DFT results

PbSiO3 in P2/c
functional: BEEF-vdW
enthalpy of formation: -2.20 eV atom⁻¹
lab value: formation enthalpy = -273.83 kcal/mol (alamosite)

Rb2Zn3(SeO3)4 in P21/c
functional: BEEF-vdW
enthalpy of formation: -1.23 eV atom⁻¹

Ag2MoI4O14 in C2/c
functional: SCAN
enthalpy of formation: -0.68 eV atom⁻¹

Cs2MgGe3Se8 in P212121
functional: revTPSS
enthalpy of formation: -0.78 eV atom⁻¹

pyrite-type MnTe2
functional: r²SCAN
enthalpy of formation: -0.41 eV atom⁻¹
lab value: formation enthalpy = -124.7 kJ/mol (powder, 298 K, EMF with liquid electrolyte)

HgCdSBr in Cmmm
functional: LDA
enthalpy of formation: -0.24 eV atom⁻¹

B2 RhAl in Pm-3m
functional: r²SCAN+D4
enthalpy of formation: -1.18 eV atom⁻¹
lab value: formation enthalpy = -212.7 kJ/mol, or -1.102 eV/atom (powder, direct synthesis calorimetry)

BaAg2SnS4 (barium silver tin sulfide) in I222
functional: LDA
enthalpy of formation: -0.79 eV atom⁻¹

D024 ZrPd3
functional: BLYP
enthalpy of formation: -0.81 eV atom⁻¹
lab value: formation enthalpy = -337.6 kJ/mol, or -0.8747 eV/atom (powder, direct synthesis calorimetry)

CsCl-type NiGa
functional: HSEsol
enthalpy of formation: -0.50 eV atom⁻¹
lab value: formation enthalpy = -91 kJ/mol (B2)

aragonite-type SrCO3
functional: r²SCANh
enthalpy of formation: -2.48 eV atom⁻¹
lab value: formation enthalpy = -291.9 kcal/mol (strontianite, 298 K)

TlTiO(PO4) in Pna21
functional: HSE06+D3
remark: D3 may have made this false
enthalpy of formation: -2.47 eV atom⁻¹

Heusler Ni2TaAl
functional: RPBE
enthalpy of formation: -0.45 eV atom⁻¹

Rb2TeI6 in Fm-3m
functional: GGA-PBE
enthalpy of formation: -0.77 eV atom⁻¹

Zn2MoO4(SeO3) in P21
functional: r²SCAN
enthalpy of formation: -1.62 eV atom⁻¹

bowieite (Rh2S3)
functional: MS2
enthalpy of formation: -0.59 eV atom⁻¹
lab value: formation enthalpy = -262.8 kJ/mol (298 K)

Tl4Nb2S11 (thallium niobium sulfide) in P-1
functional: BLYP
remark: it relaxed far from the starting structure
enthalpy of formation: -0.62 eV atom⁻¹

stannite Cu2CdSnSe4 in I-42m
functional: BEEF-vdW
enthalpy of formation: -0.37 eV atom⁻¹

rhombohedral Ni3S2
functional: r²SCAN0
enthalpy of formation: -0.58 eV atom⁻¹
lab value: formation enthalpy = -200 kJ/mol (298 K, thermochemical tables)

anatase TiO2 in I41/amd
functional: optB86b-vdW
enthalpy of formation: -3.23 eV atom⁻¹
lab value: formation enthalpy = -939.7 kJ/mol, or -3.246 eV/atom (anatase, 298 K)

EuWO4 in I41/a
functional: revPBE+D3
remark: D3 may have made this false
enthalpy of formation: -2.58 eV atom⁻¹

chalcopyrite AgAlTe2
functional: r²SCAN
enthalpy of formation: -0.44 eV atom⁻¹

NbF5 in C2/m
functional: PET-MAD (a learned potential that was trained on r²SCAN), at its own relaxed structure and not DFT's
enthalpy of formation: -3.33 eV atom⁻¹
lab value: formation enthalpy = -1813.8 kJ/mol (298 K)

AuCl3 (gold chloride) in P21/c
functional: revPBE
remark: it relaxed far from the starting structure
enthalpy of formation: -0.31 eV atom⁻¹
lab value: formation enthalpy = -118.4 kJ/mol (298 K)